Compound & Symmetry & System & Method & Remark & Electron band mass [m_0] & experimental value \\
\hline
Bi6SeS5Te3 & Cm & - & LDA & - & 0.16 & - \\
LaYNi2O5 & Pm & - & r2SCAN+rVV10 & - & 2.21 & - \\
TiSiO4 (titanium orthosilicate) & I4_1md & - & SCAN & - & 2.18 & - \\
AlBa2CaGaP4 & Cm & - & PBEsol+D3 & doubtful: the gap is so narrow that the bands may be inverted & 0.28 & - \\
Br6KRb5 & Cm & - & PBEsol & - & 0.37 & - \\
AlCd2CuS4 & I-4 & - & PBEsol & - & 0.15 & - \\
AsBiO5Pb & P-1 & - & PBEsol & - & 0.60 & - \\
Be3GeLi6Si2 & Imm2 & - & r2SCAN & doubtful & 0.41 & - \\
As2CsInMg & C2/m & - & r2SCAN & - & 0.18 & - \\
As2S2Se & P21/c & sheet, 2 layers & rVV10 & - & 1.14 & - \\
Lu4O7S & Cm & - & PBEsol & - & 1.77 & - \\
Li2MgO4Ti & I-4m2 & - & SOGGA & doubtful & 0.73 & - \\
BrSbSr2 & I4_1/amd & - & PBEsol & doubtful & 0.36 & - \\
Au2AlGaGe2Se8 & C2 & - & TM & - & 0.14 & - \\
ordered Cs1.5K0.5LiSb & Pm & - & PBEsol+D3 & - & 0.17 & - \\
F6In2Zr & C2/m & - & PBEsol & doubtful: it relaxed to a cell whose proportions differ from the given one's by over 8% & 2.53 & - \\
La5Lu3O28Si8 & P1 & - & SG4 & doubtful & 1.82 & - \\
Bi2Cs5Cu & R-3m & - & r2SCAN+rVV10 & - & 0.20 & - \\
Al3In2P2Sb3 & Imm2 & - & LDA & - & 0.08 & - \\
Li2NbO3 & C2/m & - & r2SCAN & - & 1.87 & - \\
Cl2IK3 & P-3m1 & - & r2SCAN+D3(BJ) & - & 0.42 & - \\
ordered Mg0.6Cd0.2Hg0.2Se0.2Te0.8 & Cm & - & r2SCAN & - & 0.18 & - \\
cubic cadmium selenide & F-43m & - & GLLB-SC & - & 0.09 & CdSe (F-43m): electron mass 0.119 m_e (film, doped, 10.5 nm, 4.2 K, cyclotron resonance) \\
CaN2SrZn & I4mm & - & AM05 & - & 0.35 & - \\